Calculated properties

1. HoMnFeGaC (space group C2/m, no. 12): r²SCAN volume 14.7 A^3/atom
2. FeCo2Rh2 (space group P4/m): r²SCAN volume 12.6 A^3/atom
3. NiAs-type MgO (space group P63/mmc): r2SCAN+U volume 9.4 A^3/atom; vs measured: MgO (Fm-3m): volume 9.34 Å³/atom (diffraction)
4. ZrMo2N4 (space group P-31m): r²SCAN volume 11.4 A^3/atom
5. ScWGe2 (space group Pbam): r²SCAN volume 17.3 A^3/atom
6. Cu2IrO4 (space group P-1, no. 2): r²SCAN volume 10.3 A^3/atom
7. ScMoO3 (space group P-1, no. 2): r²SCAN volume 11.6 A^3/atom
8. CuIn2AsSe2 (space group I-4m2): r2SCANh volume 25.7 A^3/atom
9. Ba4H7 (space group P63/mmc, no. 194): r²SCAN volume 18.8 A^3/atom
10. Mn3RuGaSb5 (space group Cmmm, no. 65): r2SCAN+rVV10 volume 22.0 A^3/atom
11. PtGa2SiS6 (space group R-3m, no. 166): r2SCAN+rVV10 volume 19.5 A^3/atom
12. ScNi4P2 (space group Cmmm, no. 65): r²SCAN volume 12.2 A^3/atom